First-principles data

compound; symmetry; system; experimental value; theory; volume [A^3/atom]
O3-CrKS₂; -; under biaxial strain of -1.2% in the (0001) plane; unstrained CrKS2 (R-3m): volume = 19.99 Å³/atom (diffraction); SevenNet-0 (machine-learned potential); 20.4
Al₂AgCo; P4/mmm; -; -; WC; 13.8
SrBa₂O₃; P3̄m1; -; -; DFT (PBEsol); 19.5
Al2B4N3As3; Amm2; -; -; rev-vdW-DF2; 15.1
NbS2; R3m; at 8 GPa; -; optB88-vdW; 17.6
AlRhMo₃Nb₃; Pmm2; -; -; PET-OMat-S (machine-learned potential); 16.4
Ga2AlP3; P3m1; +1.2% uniaxial strain along [1-100]; -; PET-OMat-S (machine-learned potential); 21.0
Al₂GaInO₆; R3; under biaxial strain of -0.5% in the (0001) plane; -; MACE-MPA-0 (machine-learned potential); 9.9
tetragonal SnP; -; under biaxial strain of -2% in the (001) plane; -; WC; 21.4
La2O3; P-4m2; -; La2O3 (Ia-3): volume = 18.62 Å³/atom (diffraction); SevenNet-l3i5 (machine-learned potential); 18.8
Nb₂TaHfN₄; P2/m; at p = 5 GPa; -; DFT (PBEsol); 10.6
RbO₄Cl; F4̄3m; -; volume = 18.65 Å³/atom (diffraction); PBE+D3(BJ); 18.8